Simulation summary

At the rVV10 level, ReSSe [P3m1] (remark: doubtful: it includes the strain energy of another functional's geometry) shows a ΔHf of -0.2 eV atom⁻¹.

According to AM05, a sheet of C (uniaxial strain εyy = +4%, y in-plane and ⊥ shortest lattice vector) has a VBM depth below vacuum of 4.4 eV.

According to GGA-PBEsol, GeSi2O6 [C2] (-1.2% uniaxial deformation along [001]) (remark: doubtful) has a hole eff. mass (directional harmonic avg.) of 3.239 m0.

According to GGA-PBE, cubic AlLaO3 (+2% uniaxial deformation along [110]) (remark: doubtful) has a hole eff. mass (directional harmonic avg.) of 0.933 m0.

According to GGA-PBE, Ba2ZrTiO6 [P4mm] (started as Cm) has an εs of 74.

According to GGA-PBE, Pt2Os [Immm] has a bulk modulus of 300 GPa.

According to GGA-PBE, ordered Sr0.5Ca0.5O [R-3m] (pressure: 4 GPa) has a mean atomic volume of 15 A^3/atom.

At the r2SCAN meta-GGA level, Cr4GeS8 [F-43m] (remark: doubtful: it includes the strain energy of another functional's geometry) shows a ΔHf of -0.6 eV atom⁻¹.

Experimentally, CuCl2 (C2/m) has an ordered moment of 0.5 μB (monoclinic layered, for Cu, 2 K, neutron powder diffraction). At the GGA-PBEsol level, tolbachite (CuCl2) [C2/m] shows a maximum atom-resolved spin moment of 0.493 μ_B.

At the vdW-DF-C09 level, Pb3AsPO8 [R3m] (remark: doubtful) shows a hole eff. mass (directional harmonic avg.) of 1.681 m0.

According to r2SCAN meta-GGA, Al6Ti2Nb [C222] (cell parameters taken from NbW2Al6) has a mean nearest-neighbour distance of 2.653 Å and a mean Ti-site bond distance (CN = 10) of 2.754 Å.

At the PET-OMat-S+D3(BJ) (machine-learned potential) level, α-Zr2N2S (-1.2% equibiaxial strain in (11-20)) shows a lowest ω_opt(Γ) (< 0 if imaginary) of 159.8 1/cm.

At the GFN1-xTB (tight binding) level, Ga2InP2As [I-4m2] shows an elastic stiffness constant C44 of 42.22 GPa.

According to GGA-PBEsol, ZnPbZr2S6 [Pmm2] has a hole eff. mass (directional harmonic avg.) of 0.740 m0.

At the PET-MAD-S 1.6 (machine-learned potential) level, Mg2SnGeN4 [Pc] (+2% uniaxial strain along [001]) shows an energy difference ΔE with respect to the unstrained lattice of 2.977 meV per atom and a uniaxial stress (tension positive) of 3.805 GPa.

According to GGA-PBE, ScVPSb [P63mc] has a theoretical band gap Eg of 0.0 eV.